Computed values

Formula & Space group & Case & lab value & Functional & Remark & Result \\
\hline
CoSb2O6 & P42/mnm & - & ordered moment = 3.3 μB (powder, for Co, neutron diffraction) & PBE+U & - & largest on-site spin moment 2.730 μB \\
SnGeN2 & Ima2 & (001) in-plane biaxial strain of -1.5% & - & r²SCAN & - & V/N 13.6 Å³ per atom \\
hafnium(IV) selenide & - & nanosheet, +1.6% in-plane uniaxial strain perpendicular to the shortest lattice vector & - & MACE-MPA-0 (machine-learned potential) & - & strain energy E_s 2.055 meV atom⁻¹; in-plane uniaxial stress (+ tensile, − compressive) 0.975 N/m \\
NiAuIn & P3m1 & - & - & GGA-PBEsol & - & ρ_calc 12.60 g cm⁻³; ⟨d_NN⟩ 2.578 angstrom; lattice parameter along the a axis 4.398 angstrom; c-axis lattice parameter 11.66 angstrom; average Au-site bond length (14 nearest neighbors) 3.062 angstrom \\
FeNiSi2O6 & R-3 & +2% biaxial strain in the (0001) plane, other dimensions held & - & MACE-MPA-0 (machine-learned potential) & - & strain energy E_s 8.577 meV atom⁻¹; average in-plane stress (tensile positive) 5.914 GPa \\
PbAlS2F & P4/mmm & +2.25% shear strain between [001] and [100] & - & rSCAN & - & strain energy E_s 1.540 meV atom⁻¹; shear component of the stress tensor 1.262 GPa \\
FeRh4Ge3 & Pbam & - & - & GGA-PBE & - & formation energy per atom -0.35 eV/atom \\
Li3Pd & I4/mmm & using the Li3In cell parameters & - & r²SCAN & - & electronic density of states near the Fermi level (within about 0.2 eV) 0.296 states/eV per atom; average Fermi velocity 6.988 10⁵ m/s \\
SrPbNb2O6 & P4/mmm & (001) in-plane biaxial strain of +2% & - & SevenNet-l3i5 (machine-learned potential) & - & strain energy E_s 11.70 meV atom⁻¹; average in-plane stress (tensile positive) 6.582 GPa \\
Ge3Si3N8 & C2 & uniaxial [001] strain of -2.4% & - & GLLB-SC & doubtful & orientationally averaged effective hole mass (harmonic average) 1.465 m0 \\
gallium monoselenide & - & nanosheet, using the GaTe cell parameters & - & GGA-PBE & - & valence band maximum below the vacuum level 5.58 eV \\
Li2Cl3 & R-3c & - & - & revPBE & doubtful: it includes the strain energy of another functional's geometry & formation energy per atom -1.24 eV/atom \\
IrCoNiAl & F-43m & - & - & WC & - & electronic density of states near the Fermi level (within about 0.2 eV) 0.774 states/eV per atom; average Fermi velocity 2.532 10⁵ m/s; degree of spin polarisation around E_F -59.36 %; largest on-site spin moment 1.309 μB \\
W2ReS3Se3 & - & sheet & - & GGA-PBE & doubtful & work function 3.89 eV \\
HgCdSTe & R3m & +1.5% biaxial strain in the (10-10) plane, other dimensions held & - & GGA-PBE & doubtful: the gap is so narrow that the bands may be crossed or inverted & calculated direct band gap 0.035 eV \\
AuCuSn2 & Pmma & shear strain of +3% between the [100] and [001] directions & - & GGA-PBEsol & - & calculated band-gap energy 0.00 eV \\